r2SCAN meta-GGA gives PdZr8SbAs3Te8 in R-3m a volume of 25.7 Å³ per atom.
r2SCAN meta-GGA gives Ti8B16H in P-6m2 a volume of 8.2 Å³ per atom.
r2SCAN meta-GGA gives Sc3Ir2Au2 in I4/mmm a volume of 17.3 Å³ per atom.
r2SCAN meta-GGA predicts that titanium dioxide in P21/m has a volume of 11.6 Å³ per atom. In the lab, TiO2 (P42/mnm) shows a volume of 10.41 Å³/atom (diffraction).
HSE06 hybrid DFT predicts that Mn12Ge11O32(CO4) in P1 has a volume of 11.8 Å³ per atom.
HSE06 hybrid DFT predicts that Ta2VO6 in P42/mnm has a volume of 11.6 Å³ per atom. Measurements on Ta2VO6 (P42/mnm) find a volume of 11.05 Å³/atom (diffraction).
DFT (PBEsol) predicts that sodium cuprate(III) in C2/m has a volume of 11.6 Å³ per atom. Experimentally, it has a volume of 11.45 Å³/atom (diffraction).
r²SCAN+rVV10 gives Mg2ZnO3 in P21/m a volume of 9.4 Å³ per atom.
r2SCAN meta-GGA gives Hf3InB4 in P-6m2 a volume of 12.9 Å³ per atom.
r2SCAN meta-GGA gives Mg29Hf6BiN4 in P3m1 a volume of 20.6 Å³ per atom.
r2SCAN meta-GGA predicts that Sc4Co4Ge7 in I4/mmm has a volume of 15.1 Å³ per atom.
r²SCAN+rVV10 predicts that BiTcO5 in P-1 has a volume of 15.9 Å³ per atom.